Mn2Hg5 (P4/mbm): calculated and measured properties

Lattice constant c. Calculations give 3 Å with r2SCAN. Measurements give 2.998 Å and 3 Å (tetragonal).

Formation energy. Calculations give 0.026 eV/atom with r2SCAN. Experiment gives -9.19 kJ/mol, or -0.0136 eV/atom (formation enthalpy) and -32.2 kJ/mol, or -0.0477 eV/atom (formation enthalpy).

Lattice constant a. Calculations give 9.91 Å with r2SCAN. Experiment gives 9.74 Å (tetragonal), 9.758 Å (diffraction) and 9.758 Å.

Volume. Calculations give 19.61 Å³/atom with PBEsol, 22.03 Å³/atom with MACE-MPA-0 (machine-learned potential) and 20.94 Å³/atom with r2SCAN. Experiment gives 20.39 Å³/atom (diffraction).

Density. Calculations give 12.55 g/cm³ with r2SCAN. Experiment gives 12.823 g/cm³ (specific gravity, pressed amalgam residue), 12.85 g/cm³ (Mn2Hg5 type) and 13 g/cm³ (Mn2Hg5 type, X-ray density from lattice parameters).